DFT results

Calculations on As1 Se2 in C2/m with GW (G0W0@HSE06) yield a calculated band gap of 1.17 eV.
With rSCAN, we obtain for Ag2 Ge1 S3 in Cmc2_1 (-3.6% [010] uniaxial strain) a calculated band gap of 0.94 eV. As measured, unstrained Ag2 Ge1 S3 (Cmc21) has a band gap of 1.98 eV (optical absorption edge).
With HSE06, we obtain for Cs2 F4 O2 Pu1 in C2/m a calculated band gap of 3.93 eV.
Calculations on Fe2CoMn3 in P2/m (at 4 GPa) with HSE06 yield a calculated band gap of 0.00 eV.
With HSE06, we obtain for Cu3 P1 Te4 in P-43m a calculated band gap of 0.00 eV.
Calculations on C2 K1 Rb1 in Pmmn with r²SCAN yield a calculated band gap of 4.02 eV.
Calculations on Cd3 Mg2 Se4 Te1 in R3m with HSE06 yield a calculated band gap of 1.15 eV.
With PBEsol, we obtain for Cu3 Ni1 Ru1 in Imm2 a calculated band gap of 0.00 eV.
With DD-RSH-CAM, we obtain for 2H-tungsten(IV) telluride in P6_3/mmc (at a pressure of 1 GPa) a calculated band gap of 1.12 eV. In experiments on WTe2 (1T'), the band gap is 0.06 eV (monolayer, film, epitaxial, approximate, spin-orbit gap, STS and ARPES).
Calculations on Bi1 Sc4 Se3 in Pmmm (under uniaxial strain of +2.4% in the [010] direction, other dimensions fixed) with HLE17 yield a calculated band gap of 0.00 eV.
Calculations on Ir2 Rh1 Se8 in P-1 with SOGGA11 yield a calculated band gap of 0.00 eV.
Calculations on In2CN2O2 in P-3m1 with r²SCAN0 yield a calculated band gap of 4.40 eV.